Crystal & Symmetry & System & measured & Functional & Remark & Result \\
\hline
Au2ScP2As & P-6m2 & - & - & PBE+D3(BJ) & - & D_calc 7.392 g cm⁻³; mean nearest-neighbour (NN) spacing 2.406 Å; a 4.356 Å; c 7.872 Å; mean Au-site bond distance (CN = 4) 2.542 Å \\
AlScN2 & P4/mmm & biaxially strained by -2% in the (110) plane & - & GW (G0W0@PBE) & - & computed smallest valence-to-conduction band gap at the same k-point 1.605 eV \\
Zr4WC5 & R-3m & - & - & MACE-MPA-0 (machine-learned potential) & - & atomic volume 12.6 Å³/atom \\
Cd4S3Se & P3m1 & - & - & PET-OMAD-S (machine-learned potential) & - & atomic volume 25.6 Å³/atom \\
Ba2TiSnO6 & Fm-3m & -2.4% biaxial strain in the (001) plane & - & PBEsol & - & D_calc 6.943 g cm⁻³; mean nearest-neighbour (NN) spacing 2.125 Å; minimum distance from O to its nearest neighbors 1.923 Å; longest O bond length in the first coordination shell 2.108 Å; ε_zz (z normal to the (001) plane) 1.736 % \\
Ti2Zr2Ge3Si5 & C2 & - & - & r²SCAN & - & E_form -0.46 eV per atom \\
rock-salt MgSe & Fm-3m & - & MgSe (zincblende, F-43m): band gap 4.0 eV & LDA & - & computed E_g 1.71 eV \\
Ni3Co4Fe & P-4m2 & - & - & PET-OMat-S (machine-learned potential) & - & lowest zone-centre optic mode frequency (negative when imaginary) 157.1 cm^-1 \\
ZnMg5S6 & C2/m & uniaxially strained by +1% along [100] & - & WC & - & electron effective mass m* 0.36 m_e \\
Ni3PtSi4 & R3 & - & - & LDA & - & D(E) averaged from about 0.2 eV below to about 0.2 eV above E_F 0.397 states/eV per atom \\
Mg3PAs & Pmm2 & - & - & PBEsol & doubtful & electron effective mass m* 0.36 m_e \\
NbTaC2 & R-3m & - & - & LDA & - & computed E_g 0.00 eV \\
SiNb2N3 & P-3m1 & - & - & SCAN & - & D(E) averaged from about 0.4 eV below to about 0.4 eV above E_F 0.311 states/eV per atom \\
MgO & - & +3% biaxial (111) strain at constant perpendicular cell length & - & rigid-ion Morse (force field) & - & ΔE vs. the undeformed cell 20.04 meV/atom; average in-plane stress (σ_xx + σ_yy)/2 (tensile > 0) 10.46 GPa \\
TaS2 & - & ultrathin sheet & - & PBE & - & lowest zone-centre optic mode frequency (negative when imaginary) 213.8 cm^-1 \\
Cd2CaAs2 & P-3m1 & - & volume 23.99 Å³/atom (diffraction) & PET-OMat-S (machine-learned potential) & - & atomic volume 24.8 Å³/atom \\
YbBaPBr & R3m & uniaxially strained by -3.6% along [0001] & - & PBE & 4f levels left out & ΔE vs. the undeformed cell 5.018 meV/atom; stress along the uniaxial loading direction (positive for tension) -1.342 GPa \\
WVN2 & Pmm2 & - & - & PET-OMAD-S (machine-learned potential) & - & atomic volume 9.3 Å³/atom \\
zinc blende AlP & F-43m & biaxially strained by +1.5% in the (001) plane & - & PET-OMAD-S (machine-learned potential) & - & ΔE vs. the undeformed cell 3.235 meV/atom; average in-plane stress (σ_xx + σ_yy)/2 (tensile > 0) 1.690 GPa \\
ZrHfPb2O6 & P4mm & biaxially strained by +1% in the (100) plane & - & PBEsol & doubtful & harmonic mean of the directional hole effective masses 0.578 m_e \\
MoSSe & - & ultrathin sheet, biaxial in-plane strain ε = -3% & - & r²SCAN & - & mean nearest-neighbour (NN) spacing 2.426 Å; vertical height h between the lowest and highest atoms 3.425 Å; minimum distance from Se to its nearest neighbors 2.509 Å; longest Se bond length in the first coordination shell 2.514 Å \\
NbVInO6 & P4_2nm & - & - & r²SCAN & - & magnetic moment per atom 0.11 μB/atom \\
rock salt ZrN & Fm-3m & under an applied pressure of 8 GPa & - & PBE & - & D(E) averaged from about 0.2 eV below to about 0.2 eV above E_F 0.318 states/eV per atom; mean Fermi velocity ⟨v_F⟩ 10.54 10⁵ m/s \\
PtSnS2Se2 & - & ultrathin sheet, biaxial in-plane strain ε = +2.4% & - & HSE06 & doubtful: the k-points may have missed a band edge, or a crossing of bands & CBM depth below vacuum 4.63 eV \\